Simulation summary

We ran GGA-PBEsol on NaLiBr$_2$ (space group P4/mmm, No. 123) and found that its Voigt–Reuss–Hill shear modulus is 14.60 GPa, its E$_{Hill}$ is 36.55 GPa, its highest zone-center phonon frequency of the computed cell is 193.2 cm-1, its ΔE$_{mix}$ vs. Fm$\bar{3}$m NaBr and Fm$\bar{3}$m LiBr is 32.49 meV per atom, its isotropic Poisson ratio (VRH) is 0.252 and its longitudinal sound velocity v$_l$ (polycrystalline) is 3.605 km/s. We ran optB88-vdW on D022-TiGa3 (space group I4/mmm) and found that its V/N is 16.2 Å^3/atom. When TiGa3 (I4/mmm) is measured, the volume is 15.67 Å³/atom (diffraction).